Computed values

At the GW (G0W0 from HSE06) level, Tl2SeSO5 in P1 (constrained to the Cs2SeSO5 lattice) shows a theoretical lowest direct bandgap of 6.056 eV.
According to HISS+SOC, ZrS3 in P21/m (+3% uniaxial strain along [010], other dimensions held) has a theoretical lowest direct bandgap of 2.604 eV. When unstrained ZrS3 (ZrSe3 type, P21/m) is measured, the smallest direct gap is 2.57 eV (single crystal, E perpendicular to b, optical absorption).
According to evGW0@r²SCAN, ordered Zn0.5Hg0.5C2N2Se1.5S0.5 in P1 has a theoretical lowest direct bandgap of 4.858 eV.
At the HSE level, TlSnCl3 in R-3 shows a theoretical lowest direct bandgap of 4.180 eV.
According to SCAN0, BaGeTe2 in R-3m has a theoretical lowest direct bandgap of 2.950 eV.
According to HSE, AgPbAsO4 in P-1 has a theoretical lowest direct bandgap of 3.701 eV and a harmonic average of the effective mass of holes over crystal directions of 2.183 m₀.
According to HSE, w-BN in P63mc (+2.4% uniaxial strain along [11-20]) has a theoretical lowest direct bandgap of 9.604 eV. In experiments on BN (hexagonal (h-BN), P63/mmc), the smallest direct gap is 6.4 eV (film, 300 K, photocurrent spectroscopy).
At the HSE level, BeCd2Te3 in P3m1 shows a theoretical lowest direct bandgap of 1.898 eV.
At the TM level, MgCu2SiSe4 in Pmn21 (+2.4% uniaxial strain along [010], other dimensions held) shows a theoretical lowest direct bandgap of 0.995 eV.
At the HSE12 level, ordered Ga0.75Al0.25P0.75As0.25 in Cm shows a theoretical lowest direct bandgap of 2.657 eV.
At the HSE level, ordered In0.75Al0.25Sb0.25P0.25As0.5 in Cm shows a theoretical lowest direct bandgap of 0.464 eV and a harmonic average of the effective mass of holes over crystal directions of 0.122 m₀.
According to TASK, La4N2S3 in C2/c (+1.5% uniaxial strain along [010]) has a theoretical lowest direct bandgap of 2.893 eV.
At the HSE level, ordered Mg0.5Zn0.5Se in P-4m2 (+2.25% biaxial (001) strain at constant perpendicular cell length) shows a theoretical lowest direct bandgap of 2.683 eV.
According to HISS, ordered CaZn2S2.5Se0.5 in P3m1 has a theoretical lowest direct bandgap of 2.779 eV.
According to HSE, YInSTe in R3m has a theoretical lowest direct bandgap of 2.533 eV.
At the GAM level, YCuOS in R-3m shows a theoretical lowest direct bandgap of 2.083 eV.